First-principles data

CdZn2O3 (#156), -2% biaxial strain in the (0001) plane
functional: PBE
unit-cell parameter a: 3.305 Å
c-axis lattice parameter: 17.00 Å
density: 6.012 g/cc
average distance from each atom to its closest neighbor: 2.012 Å
shortest Cd–X distance (X in the first shell): 2.166 Å
d_max from Cd to its first coordination shell: 2.213 Å

Pd6SiGe2 (#143), +2.4% biaxial strain in the (0001) plane
functional: LDA
density of states within about 0.2 eV of the Fermi energy: 0.226 states/eV per atom

ilmenite sodium niobate, -1% uniaxial strain along [11-20]
functional: optB86b-vdW
theoretical band gap: 4.03 eV
lab value: unstrained NaNbO3 (Pbcm): band gap 3.4 eV (approximate typical value)

FePdPt2 (#47)
functional: EAM (force field)
G_Hill: 73.90 GPa
Hill-averaged Young's modulus: 202.5 GPa
VRH Poisson's ratio: 0.370
polycrystalline longitudinal sound velocity: 4.657 km/s
polycrystalline transverse sound velocity: 2.114 km/s
ΘD (elastic): 295.3 K

AlBN2 (#8), +0.8% biaxial strain in the (100) plane
functional: PBEsol
volume: 9.1 Å3/atom

Ge5C (#119)
functional: LDA
volume: 18.4 Å3/atom

ZrSiC2 (P3m1)
functional: PBEsol
theoretical band gap: 0.83 eV

FePd6In (#123)
functional: PET-OMat-S (machine-learned potential)
G_Hill: 50.65 GPa
Hill-averaged Young's modulus: 136.2 GPa
stiffness matrix element C11: 185.7 GPa
stiffness matrix element C12: 123.2 GPa
stiffness matrix element C13: 128.1 GPa
stiffness matrix element C33: 184.1 GPa

WC-type tantalum carbide
functional: PET-OMat-S (machine-learned potential)
ΔEf: -0.23 eV per atom
lab value: TaC (Fm-3m): formation enthalpy -35 kcal/mol (298 K)

InAlO3 (#155), +0.75% uniaxial strain along [1-100]
functional: PET-MAD-S 1.6 (machine-learned potential)
volume: 10.6 Å3/atom

FeNiB2 (#119), +2.4% biaxial strain in the (100) plane
functional: vdW-DF-C09
density of states within about 0.2 eV of the Fermi energy: 0.635 states/eV per atom
spin polarization ratio near the Fermi energy: -31.78 %
largest local magnetic moment (spin contribution): 1.311 μ_B

chromium(III) selenide (#148), +0.75% uniaxial strain along [0001]
functional: SevenNet-0 (machine-learned potential)
volume: 20.6 Å3/atom
lab value: unstrained Cr2Se3 (R-3): volume 19.49 Å³/atom (diffraction)